GaScMg3O6 (R3m, no. 160)
functional: DD-r2SCANH
calculated direct band gap: 5.932 eV

Hg2Cd2MgSe5 (R3m, no. 160)
functional: r2SCAN+SOC
calculated direct band gap: 0.292 eV

CdI2-type HfSe2, +1% uniaxial strain along [0001]
functional: DFT (LDA)
calculated direct band gap: 1.342 eV
experiment: unstrained HfSe2 (1T, P-3m1): smallest direct gap 2.02 eV (reflectivity)

SnZn2GeP4 (I-4, no. 82)
functional: hybrid DFT (HSE06)
calculated direct band gap: 2.021 eV

Y2In2GaN5 (R-3m), -2.25% biaxial strain in the (10-10) plane, other dimensions held
functional: DFT (r2SCAN)
calculated direct band gap: 2.104 eV

zincblende CdS, -1% uniaxial strain along [110]
functional: hybrid DFT (HSE06)
calculated direct band gap: 1.873 eV
experiment: unstrained CdS (sphalerite, F-43m): band gap 2.42 eV (298 K)

Ca2KRbP2 (P4mm, no. 99)
functional: hybrid DFT (HSE06)
calculated direct band gap: 2.546 eV
hole eff. mass (directional harmonic avg.): 1.123 mₑ

Sc2S3 (R-3c, no. 167), -0.8% biaxial strain in the (11-20) plane
functional: hybrid DFT (HSE06)
calculated direct band gap: 2.765 eV
experiment: unstrained Sc2S3 (Fddd): band gap 2.8 eV

MgMoN2 (P63/mmc)
functional: hybrid DFT (HSE06)
calculated direct band gap: 2.444 eV

Mo3Se3S2Te (P1)
functional: hybrid DFT (HSE06)
calculated direct band gap: 0.890 eV

ZnCd2SSe2 (P3m1, no. 156)
functional: DFT-PBEsol
calculated direct band gap: 0.696 eV

BaSiTeO6 (P-6c2, no. 188)
functional: evGW0@r2SCAN
calculated direct band gap: 6.857 eV

SnIn2ZnO6 (R-3, no. 148)
functional: hybrid DFT (HSE06)
calculated direct band gap: 2.829 eV

TlLaS2 (R3m, no. 160)
functional: SCAN0
calculated direct band gap: 4.251 eV

Sr4BaS5 (I4/mmm)
functional: r2SCAN+D4
calculated direct band gap: 2.777 eV

Ba2GaO3Br (P4/nmm)
functional: DD-r2SCANH
calculated direct band gap: 4.657 eV

TiSiO4 (Cmmm, no. 65)
functional: WC
calculated direct band gap: 1.078 eV

geikielite (MgTiO3) (R-3), -2.4% uniaxial strain along [1-100]
functional: DD-PBE0
calculated direct band gap: 5.837 eV
experiment: unstrained MgTiO3 (geikielite, R-3): band gap 3.7 eV

Zn4Hg3CdSe8 (P3m1, no. 156), on the lattice of CdHg3Zn4S8
functional: GW (G0W0 from r2SCAN)
calculated direct band gap: 0.795 eV

Al4Ga3As7 (I-4m2, no. 119)
functional: DFT (r2SCAN)
calculated direct band gap: 1.677 eV

orthorhombic SiS2 (Ibam, no. 72), -1.5% uniaxial strain along [100]
functional: r2SCAN+D3(BJ)
calculated direct band gap: 3.533 eV

Al3Ga2Sb5 (Cm, no. 8)
functional: hybrid DFT (HSE06)
calculated direct band gap: 1.572 eV

InAl5P6 (R3)
functional: revM11
calculated direct band gap: 7.425 eV

B3P2N (P3m1, no. 156)
functional: evGW@r2SCAN
calculated direct band gap: 2.387 eV

Cd4BeTe5 (R3m), +2% uniaxial strain along [0001]
functional: AM05
calculated direct band gap: 0.747 eV

AlGa2InAs4 (Amm2, no. 38), -3% uniaxial strain along [100], other dimensions held
functional: DFT-PBEsol
calculated direct band gap: 0.309 eV

CaBa4Se5 (R-3m, no. 166), on the lattice of Ba4CaTe5
functional: DFT-PBEsol
calculated direct band gap: 2.240 eV

Mg2SiO4 (Fd-3m, no. 227), -3% uniaxial strain along [111]
functional: hybrid DFT (HSE06)
calculated direct band gap: 7.055 eV
experiment: unstrained Mg2SiO4 (forsterite, Pnma): band gap 8.4 eV (single crystal)

TlLiS2 (P-4m2, no. 115)
functional: hybrid DFT (HSE06)
calculated direct band gap: 1.821 eV

V2MgO6 (C2/m, no. 12), +1.6% biaxial strain in the (001) plane
functional: MS-PBEl
remark: doubtful: this method may have relaxed the cell to another structure than the given one
calculated direct band gap: 3.054 eV

Cd3SbClI2 (Pm, no. 6)
functional: HSE12s
calculated direct band gap: 1.331 eV
hole eff. mass (directional harmonic avg.): 0.287 mₑ
Voigt–Reuss–Hill shear modulus: 6.74 GPa
E_VRH: 17.89 GPa
Poisson's ratio ν_H in the Hill approximation: 0.327
aggregate compressional wave velocity V_P: 2.412 km s⁻¹

Ga2CuAgS2Te2 (C2, no. 5)
functional: DFT (r2SCAN)
calculated direct band gap: 0.768 eV